DFT results

DFT (r2SCAN) gives Sc3InO (No. 221) (uniaxially strained by +1% along [111]) a volume per atom of 17.6 A^3/atom.
DFT (PBEsol) predicts that ReFe4Co4Ni (No. 99) has a volume per atom of 11.2 A^3/atom.
DFT (PBEsol) gives GaSc2InN4 (P2/m) a min. optical phonon freq. at Γ (imag. as negative) of 90.80 cm-1, an average ε∞ of 9.148 and a directionally averaged long-wavelength refractive index of 3.025.
PET-OMat-S (machine-learned potential) gives La6InPb2 (P-62m) a G_VRH of 11.06 GPa, an E_VRH of 30.17 GPa, a C11 of 53.20 GPa, a C12 of 35.82 GPa, a C13 of 31.56 GPa and a C33 of 38.52 GPa.
OFR2 predicts that Ag2Sn5 (C2/m) has a mean density of states in a window of roughly ±0.2 eV centred on EF of 0.432 states/eV per atom.
DFT (PBEsol) gives LaLu2TaO7 (Cmcm) a hole effective mass mh* harmonically averaged over directions of 1.472 m0.
TASK gives magnesium metasilicate post-perovskite a median of the energy distribution of optical transitions of 16.48 eV.
vdW-DF-C09 gives In3N2Sb (No. 157) (uniaxially strained by +1% along [0001]) a mean density of states in a window of roughly ±0.4 eV centred on EF of 0.222 states/eV per atom.
DFT (r2SCAN) gives CrRu5 (No. 189) a mean density of states in a window of roughly ±0.2 eV centred on EF of 0.832 states/eV per atom.
DFT (r2SCAN) gives Sc3Ni2Al (No. 123) a volume per atom of 16.9 A^3/atom.
HSEsol predicts that Ni3Pd3Ga2 (No. 47) (remark: doubtful) has a G_VRH of 69.94 GPa, an E_VRH of 185.0 GPa, a Poisson's ratio from the Hill-averaged bulk and shear moduli of 0.322, a polycrystalline P-wave velocity of 5.115 km s⁻¹, a polycrystalline transverse sound velocity of 2.619 km s⁻¹ and a ΘD (elastic) of 372.2 K.
LDA+U predicts that H2MnO2 (No. 12) ((001) biaxial strain, ε = -3%) has a total magnetic moment per atom of 0.00 Bohr magnetons per atom.
DFT (PBEsol) gives BaMn2Ge2 (No. 139) ((001) biaxial strain, ε = -2%) a mean density of states in a window of roughly ±0.2 eV centred on EF of 0.606 states/eV per atom, a spin polarisation of the electronic states near the Fermi level of -42.85 %, a maximum local spin moment of 2.291 μB, a magnetocrystalline anisotropy energy (positive for an easy axis) of 0.280 meV atom⁻¹, a magneto-crystalline anisotropy energy (MAE) per volume (positive values favour an easy axis) of 2.245 MJ/m³ and an orbital part of the moment on the most strongly magnetic element of 0.028 μB. Experimentally, unstrained BaMn2Ge2 (I4/mmm) has an ordered moment of 3.6 μB (for Mn, roughly, at 2 K, by neutron diffraction).
DFT (LDA) gives NaCuHgSiS4 (No. 82) a C13 of 63.55 GPa, a C33 of 84.95 GPa, a C44 of 17.36 GPa, a Poisson's ratio from the Hill-averaged bulk and shear moduli of 0.397, a polycrystalline P-wave velocity of 4.545 km s⁻¹ and a polycrystalline transverse sound velocity of 1.881 km s⁻¹.
SCAN+rVV10 gives TiNb6Pb (No. 38) a mean density of states in a window of roughly ±0.2 eV centred on EF of 1.001 states/eV per atom.
PET-OMat-S+D3(BJ) (machine-learned potential) gives HfSn2SSe5 (No. 156) (remark: without LO-TO splitting) an ω_max(Γ) of 284 cm-1.